{"formula": "LuAlZrO₅ (lutetium aluminum zirconium oxide)", "sg": "Amm2, no. 38", "case": "at 6 GPa", "xc": "WC", "directionally averaged hole effective mass (harmonic mean) [m_0]": 1.775}
{"formula": "intermetallic Nb₂TaRu₃", "sg": "P4/mmm, no. 123", "xc": "PET-OMAD-S (machine-learned potential)", "elastic stiffness constant C44 [GPa]": 56.49, "Poisson's ratio (Voigt–Reuss–Hill average)": 0.383, "polycrystalline P-wave velocity [km/s]": 5.176, "polycrystalline shear wave velocity [km/s]": 2.253, "Debye temperature derived from elastic moduli [K]": 303.9}
{"formula": "Sr₂ZrNbO₆ (strontium zirconium niobium oxide)", "sg": "P4/mmm, no. 123", "xc": "DFT-PBEsol", "a [Å]": 4.074, "c lattice constant [Å]": 8.164, "density ρ [g cm⁻³]": 5.581, "⟨d_NN⟩ [Å]": 2.193}
{"formula": "HfZr3O8", "sg": "Amm2", "xc": "HSE06@PBE", "computed energy gap [eV]": 6.17}
{"formula": "Mg₂CdZnO₄ (magnesium cadmium zinc oxide)", "sg": "Cm, no. 8", "xc": "PET-OMat-S (machine-learned potential)", "mean atomic volume [Å3/atom]": 13.4}
{"formula": "KBiHf₂O₆ (potassium bismuth hafnium oxide)", "sg": "P4/mmm, no. 123", "xc": "DFT (r2SCAN)", "Hill-averaged shear modulus G_H [GPa]": 93.56, "VRH-averaged elastic modulus E [GPa]": 239.3, "elastic stiffness constant C11 [GPa]": 330.3, "elastic stiffness constant C12 [GPa]": 83.57, "elastic stiffness constant C13 [GPa]": 105.0}
{"formula": "Ca₂BiNbO₆ (calcium bismuth niobium oxide)", "sg": "I4/m, no. 87", "case": "at the lattice parameters of Sr₂BiNbO₆", "xc": "DFT-PBEsol", "directionally averaged hole effective mass (harmonic mean) [m_0]": 0.466}
{"formula": "VHfCN", "sg": "R3m", "xc": "PET-OMat-S (machine-learned potential)", "lowest optical-branch frequency at the BZ center (negative for an imaginary mode) [cm^-1]": 137.7}
{"formula": "disilicon dinitride oxide", "sg": "Cmc2₁, no. 36", "case": "at 10 GPa", "xc": "HSE06@PBE", "computed energy gap [eV]": 6.97}
{"formula": "copper chromium disulfide", "sg": "R3m, no. 160", "case": "+1% isotropic strain within the (0001) plane", "xc": "MACE-MPA-0 (machine-learned potential)", "mean atomic volume [Å3/atom]": 16.9, "expt.": "unstrained CuCrS2 (R3m): volume 16.35 Å³/atom (diffraction)"}
{"formula": "Sc₂InN₃ (scandium indium nitride)", "sg": "P3̄m1, no. 164", "xc": "DFT (r2SCAN)", "total (electronic + ionic) dielectric constant": 41.5}
{"formula": "4H-silicon carbide", "case": "relaxed from P63mc", "xc": "MEAM (force field)", "total-energy difference E − E_R3m [meV atom⁻¹]": 2.59}
{"formula": "tungsten mononitride", "sg": "P6̄m2, no. 187", "case": "at the lattice parameters of TaN", "xc": "DFT-PBE", "density of states within about 0.2 eV of the Fermi energy [states/eV per atom]": 0.551, "mean Fermi velocity ⟨v_F⟩ [10⁵ m/s]": 6.552, "Hill-averaged shear modulus G_H [GPa]": 127.8, "VRH-averaged elastic modulus E [GPa]": 335.3, "elastic stiffness constant C11 [GPa]": 509.9, "elastic stiffness constant C12 [GPa]": 132.5, "expt.": "unstrained WN (phase not stated): Young's modulus 390 GPa (single crystal)"}
{"formula": "Si₆CGe₅", "sg": "P3m1, no. 156", "xc": "DFT-PBEsol", "density of states within about 0.4 eV of the Fermi energy [states/eV per atom]": 0.083}
{"formula": "wurtzite gallium nitride", "case": "+1.5% isotropic strain within the (0001) plane", "xc": "HSE06@PBE", "computed energy gap [eV]": 2.72, "expt.": "unstrained GaN (2H, P63mc): band gap 3.39 eV (direct)"}
{"formula": "lutetium tantalate", "sg": "P2/c, no. 13", "xc": "DFT-PBEsol", "remark": "doubtful: it includes the strain energy of another functional's geometry", "ΔE_f [eV per atom]": -3.35}
{"formula": "TaNbN2", "sg": "P-6m2", "xc": "DFT-PBE", "ΔE_f [eV per atom]": -1.08}
{"formula": "rock salt silver chloride", "case": "+1% biaxial strain parallel to (001), zero out-of-plane strain", "xc": "DFT (LDA)", "remark": "without LO-TO splitting", "ω_max(Γ) [cm^-1]": 132, "expt.": "unstrained AgCl (Fm-3m): highest zone-centre phonon 105 cm⁻¹ (290 K, far-infrared reflection)"}
{"formula": "Hf₂Ti₂NbN₅ (hafnium titanium niobium nitride)", "sg": "I4mm, no. 107", "xc": "DFT-PBEsol", "mean atomic volume [Å3/atom]": 10.5}
{"formula": "fcc copper", "xc": "AM05", "DOS at the Fermi level [states/eV per atom]": 0.286, "mean Fermi velocity ⟨v_F⟩ [10⁵ m/s]": 11.35, "elastic stiffness constant C11 [GPa]": 215.3, "elastic stiffness constant C12 [GPa]": 155.3, "expt.": "C11 170 GPa (single crystal, 300 K, ultrasonic pulse-echo), C12 125 GPa (single crystal, 0 K)"}
{"formula": "KMo2O4", "sg": "Fd-3m", "xc": "DFT-PBEsol", "remark": "not the ground state", "density ρ [g cm⁻³]": 5.038, "⟨d_NN⟩ [Å]": 2.130, "a [Å]": 9.197, "average K-site bond length (4 nearest neighbors) [Å]": 2.417}
{"formula": "WPtSi (tungsten platinum silicide)", "sg": "Pnma, no. 62", "xc": "r2SCAN+D3(BJ)-ATM+SOC", "remark": "doubtful: it includes the strain energy of another functional's geometry", "ΔE_f [eV per atom]": -0.27}
{"formula": "ZnHgSTe", "sg": "Pmm2, no. 25", "case": "applied [100]–[001] shear of +4.5%", "xc": "DFT-PBEsol", "lowest optical-branch frequency at the BZ center (negative for an imaginary mode) [cm^-1]": 31.84}
{"formula": "Sn₂HfTiO₆ (tin hafnium titanium oxide)", "sg": "Fm3̄m, no. 225", "xc": "MACE-MPA-0 (machine-learned potential)", "mean atomic volume [Å3/atom]": 13.2}
{"formula": "scandium aluminate", "sg": "R3c, no. 161", "xc": "DFT-PBEsol", "remark": "without LO-TO splitting", "ω_max(Γ) [cm^-1]": 697}
{"formula": "layered LiCoO2", "sg": "R-3m", "xc": "hybrid DFT (HSE06)", "computed energy gap [eV]": 4.09}
{"formula": "KLaSn₂O₆ (potassium lanthanum tin oxide)", "sg": "P4/mmm, no. 123", "xc": "DFT-PBEsol", "lowest optical-branch frequency at the BZ center (negative for an imaginary mode) [cm^-1]": 39.61}
{"formula": "germanium selenide", "case": "two-dimensional (2D) nanosheet, both in-plane lattice constants changed by +0.75%", "xc": "DFT-PBE", "lowest optical-branch frequency at the BZ center (negative for an imaginary mode) [cm^-1]": 74.23}
{"formula": "PbPTe₃", "case": "two-dimensional (2D) nanosheet", "xc": "DFT (LDA)", "remark": "doubtful: it includes the strain energy of another functional's geometry", "ΔE_f [eV per atom]": 0.02}
{"formula": "titanium aluminide", "sg": "P6̄m2, no. 187", "case": "-0.8% isotropic strain within the (112̄0) plane", "xc": "DFT (LDA)", "density of states within about 0.2 eV of the Fermi energy [states/eV per atom]": 1.309, "mean Fermi velocity ⟨v_F⟩ [10⁵ m/s]": 2.864}
{"formula": "MoTe2", "case": "sheet, +6% biaxial strain in its plane", "xc": "DFT-PBE", "⟨d_NN⟩ [Å]": 2.784, "thickness t measured between outermost atomic centres [Å]": 3.473, "minimum first-shell coordination distance d_min of Mo [Å]": 2.784, "d_max from Mo to its first coordination shell [Å]": 2.784}
{"formula": "Ti2Sn3O10", "sg": "Cmmm", "xc": "HSE06+D3(BJ)", "computed energy gap [eV]": 3.32}